Computed values

We ran MACE-MPA-0 (machine-learned potential) on TiCo$_2$Ag [P4/mmm] and found that its formation energy is 0.03 eV/atom.
We ran PBEsol on MoTi [Pm-3m] (on the lattice of NbTi) and found that its density of states within about 0.2 eV of the Fermi level is 1.925 states/eV per atom, its mean Fermi velocity is 3.894 10⁵ m/s, its shear modulus (Hill average) is 11.87 GPa, its Young's modulus (Hill average) is 34.56 GPa, its elastic constant C11 is 165.3 GPa and its elastic constant C12 is 110.4 GPa.
When Hg$_2$HfZrSi$_2$ [P-3m1] is calculated with SevenNet-l3i5 (machine-learned potential) (remark: doubtful: it relaxed to a cell whose proportions differ from the given one's by over 8%), the formation energy is -0.05 eV/atom.
We ran MACE-MPA-0 (machine-learned potential) on Co$_3$PdTe$_4$ [P2/m] (-3.6% biaxial strain in the (100) plane) and found that its volume is 18.3 Å³/atom.
When Zr$_3$VO$_8$ [Pm-3m] (at 8 GPa) is calculated with LDA, the density of states within about 0.4 eV of the Fermi level is 0.211 states/eV per atom, the spin polarisation near the Fermi level is 99.40 % and the largest spin moment on one atom is 1.013 μB.
We ran HSE06 on Rb$_4$VS$_4$ [P-43m] (remark: doubtful: the run may have ended in a false, metastable or unconverged electronic or spin state) and found that its calculated band gap is 0.00 eV.
We ran revPBE on Fe$_3$Pt$_2$Co$_3$ [P-4m2] and found that its density of states within about 0.2 eV of the Fermi level is 0.959 states/eV per atom, its spin polarisation near the Fermi level is -61.52 % and its largest spin moment on one atom is 2.804 μB.
We ran LDA on NdZnSbO [P4/nmm] (+1.5% biaxial strain in the (001) plane) and found that its density of states within about 0.2 eV of the Fermi level is 2.618 states/eV per atom, its spin polarisation near the Fermi level is 96.12 %, its largest spin moment on one atom is 2.955 μB, its energy relative to the unstrained cell is 3.158 meV/atom and its mean in-plane stress, positive in tension is 1.913 GPa.
We ran PET-OMat-S (machine-learned potential) on GaAl$_2$N$_2$As [P3m1] and found that its bulk modulus is 114 GPa.
We ran PBEsol on Hf3N2O3 [Cmcm] and found that its hole mass (harmonic mean over directions) is 0.899 m_e.
When InGaSe$_2$ [R3m] (+3% biaxial strain in the (0001) plane, other dimensions held) is calculated with PET-OMat-S+D3(BJ) (machine-learned potential), the lowest optical phonon at the zone centre (negative if imaginary) is 40.18 cm⁻¹.
We ran PBE on simple cubic Sb (at 1 GPa) and found that its mean Fermi velocity is 15.97 10⁵ m/s.
When westerveldite (FeAs) (-2.4% biaxial strain in the (010) plane) is calculated with LDA, the magnetic moment is 0.00 μB/atom.
When Cu3Mg2CdP4 [P-42m] is calculated with LDA+SOC, the density of states within about 0.2 eV of the Fermi level is 0.484 states/eV per atom.
When Ge$_3$C$_5$ [Cm] (at 1.5 GPa) is calculated with rev-vdW-DF2, the volume is 12.4 Å³/atom.
We ran PET-OMat-S (machine-learned potential) on CuSn$_4$ [I4/mmm] and found that its elastic constant C11 is 75.31 GPa, its elastic constant C12 is 26.33 GPa, its elastic constant C13 is 36.83 GPa, its elastic constant C33 is 50.93 GPa and its elastic constant C44 is -16.48 GPa.
When WMoSe$_2$Te$_2$ [P-6m2] (-0.75% biaxial strain in the (0001) plane) is calculated with rSCAN, the hole mass (harmonic mean over directions) is 0.642 m_e.
When Al4Se3S [P3m1] is calculated with HSE06@PBE, the calculated band gap is 1.95 eV.
We ran vdW-DF-cx on Co$_2$ZnO$_3$ [C2/m] (spins alternating (010) planes) and found that its density of states within about 0.4 eV of the Fermi level is 1.054 states/eV per atom, its largest spin moment on one atom is 2.330 μB and its energy relative to the ferromagnetic start is 84.10 meV per Co atom.
When Al$_8$P$_7$Sb [R3m] is calculated with r2SCAN (remark: doubtful: it includes the strain energy of another functional's geometry), the formation energy is -0.64 eV/atom.
We ran r2SCAN on 4H-ZnS (+1.5% biaxial strain in the (0001) plane) and found that its calculated smallest direct gap is 2.643 eV. Experimentally, unstrained ZnS (4H, P63mc) has a band gap of 3.85 eV.
We ran GLLB-SC on GaAlAsP [Pm] (-4.5% uniaxial strain along [010]) and found that its calculated smallest direct gap is 1.778 eV.
We ran PBE+U on Pd2Mn3O8 [R-3m] and found that its largest spin moment on one atom is 3.320 μB.
When CsScF4 [I-4m2] (in the CsGaF4 lattice) is calculated with SevenNet-l3i5 (machine-learned potential), the bulk modulus is 16 GPa.
We ran PBE on zinc-blende CdSe [F-43m] (+2% biaxial strain in the (001) plane) and found that its hole mass (harmonic mean over directions) is 0.119 m_e, its energy relative to the unstrained cell is 2.713 meV/atom and its mean in-plane stress, positive in tension is 0.791 GPa. Experimentally, unstrained CdSe (P63mc) has a hole mass of 0.6 m_e.
We ran LDA on AlGa$_3$O$_6$ [R3] and found that its calculated smallest direct gap is 3.537 eV. In the lab, Al0.5Ga1.5O3 (alloy, monoclinic beta, C2/m) shows a band gap of 5.15 eV (film, XPS energy loss onset).
When Li$_4$MnCo$_3$O$_8$ [R-3m] (-2% biaxial strain in the (0001) plane) is calculated with PBE, the calculated band gap is 0.00 eV.
When InS [Fm-3m] is calculated with r²SCAN+D3(BJ), the volume is 22.0 Å³/atom. Experiment gives InS (Pnnm) a volume of 23.29 Å³/atom (diffraction).
When PbSi$_2$N$_4$ [Cc] (on the lattice of GeSi2N4) is calculated with HSE06, the calculated band gap is 3.07 eV.
We ran PBE on InGaAlP$_3$ [Imm2] (-1% biaxial strain in the (001) plane) and found that its longest distance from Al to its first shell of neighbours is 2.393 Å and its strain normal to the (001) plane is 0.953 %.
When wurtzite MgS is calculated with PBEsol (remark: without LO-TO splitting), the highest zone-center phonon is 339 cm-1. Experimentally, MgS (Fm-3m) has a highest zone-centre phonon of 240 cm⁻¹ (infrared spectroscopy).
We ran PBE on NbMo$_3$N$_4$ [C2/m] and found that its lattice constant a is 12.49 Å, its lattice constant b is 2.876 Å, its lattice constant c is 9.978 Å, its density is 8.829 g/cm³, its mean distance to the nearest neighbour is 2.176 Å and its β of the conventional cell is 113.6 °.